Calculated properties

Ba3ZrNb2O9 (space group P63/mmc); DFT-HSE06; cell volume per atom 14 Å3/atom
Al<sub>35</sub>SiAs<sub>36</sub> (space group P-3m1); DFT-PBEsol; cell volume per atom 18 Å3/atom
Ag8Cd15Ga8SnS32 (space group P1); HSEsol; cell volume per atom 23 Å3/atom
Pd2Be (space group I4/mmm); DFT-PBEsol; cell volume per atom 12 Å3/atom
Bi<sub>8</sub>MoAs<sub>7</sub>S<sub>24</sub> (space group P1); r²SCAN+rVV10; cell volume per atom 24 Å3/atom
Y<sub>36</sub>W<sub>5</sub>SeO<sub>72</sub> (space group P-1); DFT-r2SCAN; cell volume per atom 13 Å3/atom
PrBi<sub>2</sub>O<sub>4</sub>Cl (space group P4/mmm); vdW-DF-cx; cell volume per atom 17 Å3/atom [measured: volume 17.28 Å³/atom (diffraction)]
Na2La2Pd24As16O (space group Amm2), no spin; DFT-r2SCAN; cell volume per atom 17 Å3/atom
ZnInAsTe (space group R3m); DFT-r2SCAN; cell volume per atom 29 Å3/atom
luzonite-type InGa<sub>3</sub>As<sub>4</sub>; DFT-r2SCAN; cell volume per atom 24 Å3/atom
CaScBi (space group P4/nmm); r²SCAN+rVV10; cell volume per atom 28 Å3/atom
klockmannite CuSe (space group P63/mmc); DFT-r2SCAN; cell volume per atom 20 Å3/atom [measured: volume 19.31 Å³/atom (diffraction)]
Y<sub>16</sub>Si<sub>48</sub>N (space group P4mm), non-spin-polarized; DFT-r2SCAN; cell volume per atom 18 Å3/atom
Ca<sub>12</sub>BiFe<sub>4</sub>Al<sub>3</sub>Zr<sub>8</sub>Si<sub>4</sub>O<sub>48</sub> (space group C2); r²SCAN+U; cell volume per atom 13 Å3/atom
perovskite KMgF<sub>3</sub>; r²SCAN+rVV10; cell volume per atom 12 Å3/atom [measured: volume 12.67 Å³/atom (diffraction)]
AgMoO2(AsO4) (space group Pnma); DFT-r2SCAN; cell volume per atom 13 Å3/atom
BaNiTeO<sub>6</sub> (space group P312); r²SCAN+U; cell volume per atom 14 Å3/atom
Zr5Ge2C3 (space group R-3m); DFT-r2SCAN; cell volume per atom 16 Å3/atom
Pd<sub>3</sub>Sb<sub>2</sub>P (space group Cmc2<sub>1</sub>); DFT-r2SCAN; cell volume per atom 19 Å3/atom
V<sub>2</sub>C (space group P-3m1); r²SCAN+rVV10; cell volume per atom 11 Å3/atom [measured: V2C (Pbcn): volume 10.99 Å³/atom (diffraction)]
Fe<sub>31</sub>P (space group Fm-3m); DFT-r2SCAN; cell volume per atom 12 Å3/atom
GdMn<sub>2</sub>Ge<sub>2</sub> (space group I4/mmm); DFT-r2SCAN; cell volume per atom 18 Å3/atom
Ba<sub>3</sub>P<sub>6</sub>O<sub>6</sub>N<sub>8</sub> (space group P-3); r²SCAN+rVV10; cell volume per atom 13 Å3/atom [measured: volume 13.03 Å³/atom (297 K, diffraction)]
AgZn<sub>2</sub>GaS<sub>4</sub> (space group I-42m); DFT-HSE06; cell volume per atom 21 Å3/atom